First-principles data

CsRbV2F10 (space group Pmc2_1)
functional: r²SCAN
maximum local spin moment: 0.960 μB

HgS (space group P63mc)
functional: HSE06
calculated bandgap energy: 0.37 eV
measured: HgS (red, P3121): band gap = 2.07 eV

In3GaN4 (space group R3m)
functional: CHGNet 0.3.0 (machine-learned potential)
bulk modulus: 107 GPa

calcite-type VBO3
functional: PBEsol
density: 4.156 g cm⁻³
mean nearest-neighbour distance: 1.508 Å
unit cell dimension a: 4.596 Å
c-axis length: 14.38 Å
average of the 6 shortest interatomic distances from the V site: 2.008 Å
measured: a = 4.573, c = 14.32 Å (diffraction)

AlB2-type MoB2, -1% biaxial strain in the (0001) plane
functional: BLYP
remark: without LO-TO splitting
highest optical phonon frequency at Γ: 830 cm-1

hexagonal La2O3 (space group P-3m1), at 3 GPa
functional: vdW-DF-C09
calculated minimum direct band gap: 3.896 eV
measured: La2O3 (C-form, Ia-3): optical gap = 5.6 eV (film, onset of strong absorption, UV absorption edge)

Zn4GeSiO8 (space group I-4), +1.2% shear strain between [001] and [100]
functional: PBEsol
mean nearest-neighbour distance: 1.778 Å
shortest Zn–neighbor distance in the first coordination shell: 1.952 Å
maximum first-shell bond length around zinc: 1.976 Å

InGa3 (space group P63/mmc)
functional: PBE
ΔHf: 0.03 eV per atom

MnFeCo (space group I4mm), -1% uniaxial strain along [100]
functional: PBE
calculated bandgap energy: 0.00 eV

NaLaZr2O6 (space group Cm)
functional: MACE-MPA-0 (machine-learned potential)
lowest optical phonon frequency at Γ (imaginary shown as negative): -27.42 cm-1

BaSrRu2O6 (space group Amm2), +1.5% shear strain between [001] and [010]
functional: PBEsol
DOS within ~0.2 eV of EF: 0.598 states/eV per atom
strain energy per atom: 0.678 meV/atom
shear component of the stress tensor: 1.150 GPa

PbGeSi4N8 (space group R3m)
functional: LDA
density: 6.279 g cm⁻³
mean nearest-neighbour distance: 1.873 Å
unit cell dimension a: 5.673 Å
c-axis length: 14.35 Å
average of the 6 shortest interatomic distances from the Pb site: 2.135 Å

B2 WMo (space group Pm-3m), -4.5% uniaxial strain along [111]
functional: r²SCAN
calculated bandgap energy: 0.00 eV

Sc2FeAl3 (space group R-3m)
functional: LDA (VWN)
magnetization M: 0.22 Bohr magnetons per atom

Sr2TiMnO6 (space group P4/mmm)
functional: MACE-MPA-0 (machine-learned potential)
V/N: 11.9 Å³/atom

Ti2SnO6 (space group C222)
functional: SevenNet-0+D3(BJ) (machine-learned potential)
V/N: 21.1 Å³/atom

SnSi2C3 (space group P3m1)
functional: SevenNet-l3i5 (machine-learned potential)
elastic modulus C44: 68.53 GPa

YAg3 (space group Fm-3m)
functional: r2SCAN+rVV10
DOS within ~0.2 eV of EF: 0.580 states/eV per atom
mean magnitude of the group velocity on the Fermi surface: 6.328 10⁵ m/s

TiAl2 (space group Cmmm), +2% uniaxial strain along [010], other dimensions held
functional: PBEsol
DOS within ~0.2 eV of EF: 0.459 states/eV per atom

Nb2RuIrO8 (space group Cmmm)
functional: SevenNet-0 (machine-learned potential)
ΔHf: -1.75 eV per atom

MnFe2 (space group C2/m)
functional: MEAM (force field)
V/N: 12.0 Å³/atom

Ge5Si7 (space group P3m1)
functional: MACE-MPA-0 (machine-learned potential)
remark: without LO-TO splitting
highest optical phonon frequency at Γ: 411 cm-1

Ga5PAs4 (space group R3m)
functional: WC
calculated minimum direct band gap: 0.595 eV
measured: GaP0.2As0.8 (alloy, F-43m): band gap = 1.67 eV (polycrystal, 1e+17 carriers per cm³, 300 K, direct, electroreflectance)

rutile TiO2, at 7.5 GPa
functional: PBE
lowest optical phonon frequency at Γ (imaginary shown as negative): 89.43 cm-1
average high-frequency dielectric constant: 7.891
orientationally averaged refractive index in the long-wavelength limit: 2.809
measured: TiO2 (rutile, P42/mnm) at ambient pressure: electronic permittivity = 7.37 (weighted mean over directions), refractive index = 2.7 (in air)